According to SG4, LiNbO3-type magnesium metatitanate in R3c has an effective mass of electrons of 1.90 m0. According to GGA-PBEsol, cobalt monoxide in P4₂/mmc has a lowest ω_opt(Γ) (< 0 if imaginary) of 199.9 cm-1. At the PET-OMat-S (machine-learned potential) level, HfTiMoAg in P4mm shows a formation energy from the elements of -0.10 eV atom⁻¹. According to HSE, SnCdBa in P6₃/mmc has an electronic density of states near the Fermi level (within about 0.2 eV) of 0.105 states/eV per atom, an isotropic shear modulus μ (Hill approximation) of 25.83 GPa, a VRH-averaged elastic modulus E of 61.76 GPa, an elastic modulus C11 of 88.65 GPa, an elastic modulus C12 of 21.96 GPa and an elastic modulus C13 of 17.56 GPa. At the HSE level, RuMn₂C₆N₆ in P-31m (remark: not the ground state; without LO-TO splitting) shows an ω_max(Γ) of 2206 cm-1. According to rVV10, ordered In₀.₇₅Ga₀.₂₅Se in R3m (-1.6% strain applied along the [11-20] axis) has a calculated energy band gap of 0.00 eV. According to r²SCAN, CdZn3Se3Te in P3m1 (-0.75% uniaxial strain along [11-20]) has a strain energy of 0.286 meV per atom and a stress along the uniaxial loading direction (positive for tension) of -0.479 GPa. At the HSE level, Rb4AgH5 in R-3m (remark: doubtful: the cell is unstable against strain in DFT) shows an elastic modulus C11 of -37.89 GPa, an elastic modulus C12 of 73.73 GPa, an elastic modulus C13 of 9.78 GPa, an elastic modulus C33 of 37.16 GPa and an elastic modulus C44 of 10.88 GPa. At the rSCAN level, InPdPtZr in F-43m shows an electronic density of states near the Fermi level (within about 0.2 eV) of 0.598 states/eV per atom and an average electron speed at the Fermi level of 4.728 10⁵ m/s. According to MS-PBEl, TaTi2AlB8 in P6/mmm has a calculated energy band gap of 0.00 eV. At the r²SCAN level, MgLi2SiTe4 in I-42m (remark: doubtful) shows a hole effective mass (harmonic mean over directions) of 0.996 m0. At the GFN1-xTB (tight binding) level, MoW₃S₅Se₃ in P3m1 (+0.8% strain applied along the [11-20] axis) (remark: doubtful: it relaxed to a cell whose proportions differ from the given one's by over 8%) shows a strain energy of 0.617 meV per atom and a stress along the uniaxial loading direction (positive for tension) of 1.359 GPa. At the DFT-LDA level, PdAlSn in F-43m (remark: without LO-TO splitting) shows an ω_max(Γ) of 216 cm-1. According to DFT-LDA, ordered ZrIn₀.₅Al₀.₅ in P4/mmm has a volume of 19.4 Å³/atom. At the GGA-PBEsol level, Sn₂Ag₃Ni₃ in P-6m2 shows a formation energy from the elements of 0.03 eV atom⁻¹. At the HSE level, calcium dichloride in Fm-3m shows a calculated energy band gap of 6.23 eV. As measured, CaCl2 (Pnnm) has a band gap of 10.5 eV (single crystal, XPS and quantum yield). According to PET-OMat-S (machine-learned potential), MoZr₂HfN₄ in I4/mmm (remark: without LO-TO splitting) has an ω_max(Γ) of 537 cm-1. According to HSE, Sn₂Co₂Sr in I4/mmm (remark: without LO-TO splitting) has an ω_max(Γ) of 257 cm-1. According to optB88-vdW, ordered Si₀.₅Ge₀.₂₅Sn₀.₂₅ in Fmm2 (+1.5% [001] uniaxial strain, lateral dimensions fixed) has a strain energy of 1.847 meV per atom and a stress along the uniaxial loading direction (positive for tension) of 1.524 GPa. According to r2SCAN+D3(BJ), Cd₅La in P6/mmm has a volume of 23.7 Å³/atom. According to DFT-LDA, rocksalt sodium hydride has a bulk modulus K of 28 GPa. Measurements on it find a bulk modulus of 19.4 GPa (powder, high-pressure X-ray diffraction). According to GGA-PBEsol, CGe₃Si₆ in Imm2 has a bulk modulus K of 95 GPa. At the GGA-PBEsol level, Sc₂SiSe in C2/m shows an electronic density of states near the Fermi level (within about 0.4 eV) of 0.311 states/eV per atom and a highest Γ-point phonon frequency of the simulation cell of 357.3 cm-1. At the PET-OMat-S (machine-learned potential) level, CdZn₃Ca₂Se₂Te₄ in C2 shows a formation energy from the elements of -0.84 eV atom⁻¹.